Computed values

When a neutral Nb-on-Sn antisite (site 2 of 2) in NbMoSn2S8 (Pmm2) (24-atom cell) is calculated with rVV10, the electronic density of states near the Fermi level (within about 0.4 eV) is 0.544 states/eV per atom.
We ran WC on a neutral In vacancy (4-fold site) in RhIn2S4 (Imma) (28-atom cell) and found that its electronic density of states near the Fermi level (within about 0.4 eV) is 0.170 states/eV per atom.
When neutral Mn_{i} in K3MnH5 (I4/mcm, no. 140) (36-atom simulation cell) is calculated with DD-RSH-CAM (remark: not the ground state), the calculated highest occupied to lowest unoccupied eigenvalue gap is 1.949 eV, the total magnetization of the cell is 21 Bohr magnetons and the maximum site-projected spin moment is 3.957 Bohr magnetons.
When the Ru2CoAl3 (10-10) surface (P-3m1, no. 164) (10.8 Å thick) is calculated with SOGGA, the electronic density of states near the Fermi level (within about 0.2 eV) is 0.843 states/eV per atom.
When the BaSrCrO4 (100) surface (P21/m, no. 11) (11.1 Å thick) is calculated with HSE06, the EA is 1.97 eV.
We ran PBEsol on the Au2Zn2Al (110) surface (Cmc21, no. 36) (12.5 Å thick) and found that its average nearest-neighbour interatomic distance is 2.572 Å, its vertical distance between the film's topmost and bottommost nuclei is 10.71 Å and its min. internuclear distance is 2.500 Å.
When neutral Hf_{Pt} in HfPtS2Se2 (P-3m1, no. 164) (24-atom supercell, elemental reference states) is calculated with HSE06 (remark: doubtful: it includes the strain energy of another functional's geometry), the E_form is -2.29 eV.
When the TiMnIrSn (110) surface (F-43m, no. 216) (8.7 Å thick) is calculated with r²SCAN+rVV10 (remark: doubtful), the calculated band gap is 0.00 eV.
We ran r²SCAN+rVV10 on the Sr4PbS5 (100) surface (I4/mmm, no. 139) (8.4 Å thick) and found that its EA is 2.40 eV.
We ran r2SCAN on the (100) surface of CoAg2Al2 (I4mm) (11.8 Å film) and found that its average nearest-neighbour interatomic distance is 2.564 Å, its vertical distance between the film's topmost and bottommost nuclei is 11.52 Å and its min. internuclear distance is 2.375 Å.
When Mn3Si (R-3m) is calculated with r2SCAN, the volume per atom is 12.0 Å³/atom. In experiments on Mn3Si (Fm-3m), the volume is 11.71 Å³/atom (diffraction).
When Ge_{C} (site 1 of 2) in Si6C (R3m, no. 160) (substitution level 1/8) is calculated with GFN1-xTB (tight binding), the electronic density of states near the Fermi level (within about 0.4 eV) is 0.101 states/eV per atom.
When the FePd6Zn5 (100) surface (C2/m, no. 12) (13.0 Å thick) is calculated with HISS, the electronic density of states near the Fermi level (within about 0.2 eV) is 0.213 states/eV per atom, the spin polarization near EF is 1.42 % and the maximum site-projected spin moment is 3.640 Bohr magnetons.
When S_{As} (next to 2 Cu and 2 Ge) in CuGe2As3 (Cm, no. 8) (substitution level 1/15) is calculated with r2SCAN, the energy of substitution is -0.07 eV.
When TlFeSe2 (C2/m, no. 12) is calculated with r²SCAN+SOC (remark: not the ground state; doubtful), the electronic density of states near the Fermi level (within about 0.2 eV) is 0.678 states/eV per atom.
We ran r2SCAN on the Pd4Cu3Ga2 (10-10) surface (P-3m1, no. 164) (14.5 Å thick) and found that its surface energy per unit area is 1.62 J m-2.
We ran r2SCAN on VCo8 (I4/mmm, no. 139) (remark: doubtful) and found that its elastic stiffness c13 is 154.2 GPa, its elastic stiffness c33 is 270.1 GPa, its elastic stiffness c44 is 162.2 GPa, its maximum site-projected spin moment is 1.771 Bohr magnetons, its VRH Poisson's ratio is 0.264 and its longitudinal wave velocity of the polycrystalline aggregate is 6.241 km/s.
When Ba3Hg2P4 (C2/m, no. 12) is calculated with HSE06, the calculated band gap is 0.00 eV.
We ran r2SCAN on neutral V_{Co} in HfCoAs (Pnma, no. 62) (24-atom simulation cell) and found that its electronic density of states near the Fermi level (within about 0.4 eV) is 0.451 states/eV per atom.
When the ordered Sr0.8Ca0.2Te (110) surface (I4/mmm, no. 139) (9.8 Å thick) is calculated with MACE-MPA-0 (machine-learned potential), the surface energy per unit area is 0.30 J m-2.
When Zr_{Sc} in Sc2Co3Ga (R-3m, no. 166) (substitution level 1/8) is calculated with PBEsol, the a is 4.977 Å, the c lattice constant is 11.45 Å, the average bond length at the dopant site (16 nearest neighbors) is 2.890 Å and the per-atom volume change ΔV/V0 is 0.227 %.
We ran PBEsol on Hg_{B} in wurtzite BP (substitution level 1/36) and found that its calculated widest gap in the density of states around EF is 0.465 eV and its calculated highest occupied to lowest unoccupied eigenvalue gap is 0.000 eV. Experiment gives undoped BP (adamantine, F-43m) a band gap of 2.0 eV (300 K).
We ran HSE06 on the ordered Ba0.5Ca0.5ZnSn (11-20) surface (P-3m1, no. 164) (7.0 Å thick) (remark: doubtful) and found that its calculated band gap is 0.20 eV.
We ran r2SCAN on Hf_{Sc} (next to 5 Sb and 1 Te) in Sc4Sb3Te (Cmmm, no. 65) (substitution level 1/16) and found that its energy of substitution is 1.46 eV.